First-principles data

Zn5MgSb4 (P-42m), under 1.5 GPa pressure / PBE / ΔV/V0: -3.206 %
InGaAsCl (R3m) / rev-vdW-DF2 / enthalpy of formation: -0.4 eV/atom
PbHgSc4 (P-6m2) / LDA (remark: doubtful: it includes the strain energy of another functional's geometry) / enthalpy of formation: -0.5 eV/atom
NiCo2IrSi8 (C2/m) / PBEsol / enthalpy of formation: -0.6 eV/atom
LiAgCS3 (Cc) / PBE+D3(BJ) / hole effective mass (harmonic mean over directions): 1.021 mₑ
WReS4, sheet / r2SCAN / vacuum work function: 4.5 eV
cubic PbHfO3 (Pm-3m), at 6 GPa / PBEsol / volume: 14 Å3/atom [experimental value: PbHfO3 (Pbam) at ambient pressure: volume 14.12 Å³/atom (diffraction)]
L11 silver antimony telluride / MACE-MPA-0 (machine-learned potential) / enthalpy of formation: -0.1 eV/atom [experimental value: AgSbTe2 (Fm-3m): formation enthalpy -44.5 kJ/mol (298 K, EMF)]
GaAlAs2 (Cm), ordered Cm structure with 50% unlike-atom pairs / PET-OMat-S (machine-learned potential) / ΔE relative to the Cm ordered structure (44% unlike pairs): 0.057 meV atom⁻¹
WTi (Cmmm) / PBE / calculated bandgap: 0.0 eV
AlInSb2 (P3m1), +2% axial strain along [11-20] at fixed cross-section / GLLB-SC / hole effective mass (harmonic mean over directions): 0.115 mₑ
Pb3Ge2Si (P3m1) / PBE / density of states within about 0.2 eV of the Fermi energy: 0.156 states/eV per atom